DFT results

| Crystal | Space group | System | Theory | Remark | Result | experiment |
|---|---|---|---|---|---|---|
| 2H delafossite CrCuO<sub>2</sub> | - | - | r²SCAN+U | - | E<sub>f</sub> -1.8 eV/atom | CrCuO2 (delafossite 3R, R-3m): formation enthalpy -670.8 kJ/mol, or -1.738 eV/atom (powder, 298 K, third-law analysis of literature emf data with measured heat capacity) |
| In<sub>3</sub>Mg<sub>2</sub>Y(110) surface | Cmmm | - | r²SCAN | - | work function 4.0 eV | - |
| AgCd<sub>2</sub>InS<sub>4</sub> | Pmn2<sub>1</sub> | - | r²SCAN+rVV10 | - | volume 25 Å³ per atom | - |
| CuGa5Te8 | P-42m | - | r²SCAN | - | volume 30 Å³ per atom | - |
| InKO(11-1) surface | C2/m | - | r²SCAN+rVV10 | - | E<sub>surf</sub> 0.4 J m-2 | - |
| alpha-BaZr(PO4)2 | C2/m | - | r²SCAN+rVV10 | - | ρ 3.94 g/cm³; decomposition energy (negative if stable) -11 meV atom⁻¹; cohesive energy E<sub>c</sub> 6.29 eV/atom | - |
| Br<sub>2</sub>GeSr<sub>3</sub>(001) surface | C2/m | - | r²SCAN | - | E<sub>surf</sub> 0.3 J m-2 | - |
| MgFeGaO4 | Imma | temperature: 300 | HSE | - | fraction of the scattering of heat-carrying phonons arising from four-phonon (4ph) processes in an HSE06 Boltzmann transport calculation at 300 K 4.1 %; κ-weighted median phonon MFP (HSE06, BTE, 300 K) 150.2 nm | - |
| AsCu<sub>8</sub> | I4/mmm | - | r²SCAN | - | shear elastic modulus 45 GPa; modulus of elasticity 124 GPa | - |
| NiTeO3 | Pnma | temperature: 300, grain: 20, mass of: Te, mass: 72.6 | Boltzmann equation in r²SCAN+U, with Te's mass set to 72.6 | without scattering by spins | orientation-averaged phonon thermal conductivity at 300 K from the Boltzmann transport equation using r²SCAN+U and a modified mass for one element 4.95 W m-1 K-1; largest principal value of the r2SCAN+U BTE lattice thermal conductivity tensor at 300 K after mass substitution on one element 5.23 W m-1 K-1; lowest directional κ<sub>L</sub> at 300 K (r2SCAN+U, phonon BTE, one element's mass altered) 4.70 W m-1 K-1; ratio of highest to lowest directional lattice thermal conductivity at 300 K from the Boltzmann transport equation with r2SCAN+U and a modified atomic mass for one element 1.11; directionally averaged lattice thermal conductivity of the isotopically pure crystal at 300 K from the Boltzmann transport equation using r²SCAN+U, with an altered atomic mass for one element 5.00 W m-1 K-1; a-axis phonon thermal conductivity κ<sub>ph</sub> at T = 300 K (Boltzmann transport, r2SCAN with Hubbard U, one element's mass artificially changed) 4.91 W m-1 K-1 | - |
| Pt2Mo-type MoNi2 | Immm | (015) surface, no spin | r²SCAN+rVV10 | - | E<sub>surf</sub> 3.3 J m-2 | - |
| GeMnNi<sub>6</sub> | P4/mmm | - | r²SCAN | - | E<sub>f</sub> -0.2 eV/atom | - |
| tausonite (O<sub>3</sub>SrTi) | - | - | HSE | - | volume 12 Å³ per atom | volume 11.85 Å³/atom (diffraction) |
| Ge<sub>2</sub>Sb<sub>2</sub>Zr<sub>5</sub> | Cmcm | - | r²SCAN+rVV10 | - | E<sub>f</sub> -0.9 eV/atom | - |
| BeO<sub>7</sub>Si<sub>2</sub>Sr<sub>2</sub> | P-42<sub>1</sub>m | - | Boltzmann equation in r²SCAN | - | Wigner coherence term as a fraction of the total lattice thermal conductivity at 300 K (r2SCAN, Boltzmann transport) 9.64 %; κ<sub>L</sub>,max/κ<sub>L</sub>,min at 300 K (r2SCAN, BTE) 1.17; r2SCAN BTE phonon thermal conductivity κ<sub>ph</sub> in the direction of poorest heat conduction at 300 K 4.30 W m-1 K-1; mean relative phonon linewidth at 300 K (r2SCAN) 1.6 %; r2SCAN BTE lattice thermal conductivity at 300 K, averaged over x, y and z 4.79 W m-1 K-1 | - |
| AlMgO<sub>4</sub>Sc | R3m | - | r²SCAN | - | a-axis lattice thermal conductivity at 300 K (r2SCAN, phonon BTE) 26.22 W m-1 K-1; BTE-calculated b-direction phonon thermal conductivity κ<sub>ph</sub> at 300 K in r2SCAN 26.22 W m-1 K-1; lattice thermal conductivity κ<sub>L</sub> in the c direction at 300 K from the phonon BTE with the r2SCAN functional 17.93 W m-1 K-1; Λ<sub>50</sub> at 300 K (phonon BTE, r2SCAN) 82.0 nm; isotope-pure κ<sub>ph</sub> at T = 300 K, averaged over directions (BTE, r2SCAN) 23.61 W m-1 K-1; 4ph scattering rate Γ<sub>4ph</sub> normalised by the total rate for heat-carrying modes at 300 K (BTE with r2SCAN force constants) 5.4 % | AlMgO4Sc (R-3m): thermal conductivity 4.2 W/(m K) (295 K, laser flash) |